Computed values

When Al₄Ga₃Hf₃Tl₂ [F222] is calculated with r2SCAN meta-GGA, the volume is 18.3 Å³ per atom.
We ran DFT (PBEsol) on LaMgNi₂Si₂ [P3̄m1] and found that its volume is 16.6 Å³ per atom.
When BiHfSbZr [P3̄m1] is calculated with PET-OMAD-S (machine-learned potential), the volume is 24.7 Å³ per atom.
When SrRuNiO6 [P312] is calculated with DFT (PBEsol), the volume is 12.8 Å³ per atom.
We ran PET-MAD-S 1.6 (machine-learned potential) on AuZn₅ [P2₁/m] (remark: doubtful) and found that its volume is 14.7 Å³ per atom.
We ran HSE06 hybrid DFT on Rb3TeF [Pm-3m] and found that its volume is 34.3 Å³ per atom.
We ran PET-MAD-S 1.6 (machine-learned potential) on CdSc2In [C2/m] and found that its volume is 22.1 Å³ per atom.
We ran r²SCAN+rVV10 on Ag₃AlMg₄ [P4/mmm] and found that its volume is 18.0 Å³ per atom.
We ran DFT-LDA on In₂Pd [I4/mcm] and found that its volume is 19.5 Å³ per atom.
We ran DFT (PBEsol) on GaGe₅La₂Pt₂ [Amm2] and found that its volume is 19.9 Å³ per atom.
In the lab, NaO (P-62m) shows a volume of 12.40 Å³/atom (diffraction). When NaO [C2/m] is calculated with r2SCAN meta-GGA, the volume is 13.4 Å³ per atom.
We ran PET-MAD-S 1.6 (machine-learned potential) on AsGeW [C2/m] and found that its volume is 16.9 Å³ per atom.